Simulation summary

r2SCAN predicts that Sr2Pt2Al3 (C2/m) has a volume of 22.2 Å³/atom. PBEsol predicts that HfTaMn2 (P4/mmm) has a min. optical phonon freq. at Γ (imag. as negative) of 89.82 cm-1. r2SCAN predicts that Y2Ge2O7 (C2/m) has a volume of 14.1 Å³/atom. In the lab, Y2Ge2O7 (P43212) shows a volume of 13.01 Å³/atom (295 K, diffraction). vdW-DF-cx predicts that the BaAlSnH (11-20) surface (P3m1) (4.6 Å film) has an ionization energy of 3.75 eV. optB86b-vdW predicts that the CuAl2Se4 (101) surface (I-42m) (14.3 Å film) has an electronic density of states near the Fermi level (within about 0.2 eV) of 0.713 states/eV per atom. AM05 gives LaPd4Ag2 (I4/mmm) an electronic density of states near the Fermi level (within about 0.4 eV) of 0.413 states/eV per atom. r2SCAN predicts that Ca2PdAl3 (P6_3/mmc) has a lattice parameter a of 5.596 Å and a c-axis lattice parameter of 8.892 Å. r2SCAN gives a neutral missing F atom (v_F) in TlTaF6 (R-3m) (24-atom cell) a total magnetization of the cell of 0.999 Bohr magnetons and a maximum atom-resolved spin moment of 0.569 Bohr magnetons. SevenNet-l3i5 (machine-learned potential) predicts that the BaSr2Sc2O6 (101) surface (I4/mmm) (8.0 Å film) has a surface energy γ of 0.60 J/m2. PBEsol gives Ag substituting for Si in MnFe2Si (Fm-3m) (1 in 8) an electronic density of states near the Fermi level (within about 0.4 eV) of 0.820 states/eV per atom, a spin polarisation of the electronic states near the Fermi level of 73.11 %, a total magnetization of the cell of 21.07 Bohr magnetons and a maximum atom-resolved spin moment of 2.459 Bohr magnetons. HSE06 gives the (100) surface of Sr2HfS4 (Pbam) (7.3 Å film) an average nearest-neighbor distance of 2.614 Å, an extent of the slab's atomic coordinates along the surface normal of 6.495 Å and a minimum interatomic distance of 2.407 Å. PET-OMat-S (machine-learned potential) predicts that the (10-10) surface of Ni3In (P63/mmc) (9.1 Å film) has a surface energy γ of 1.28 J/m2.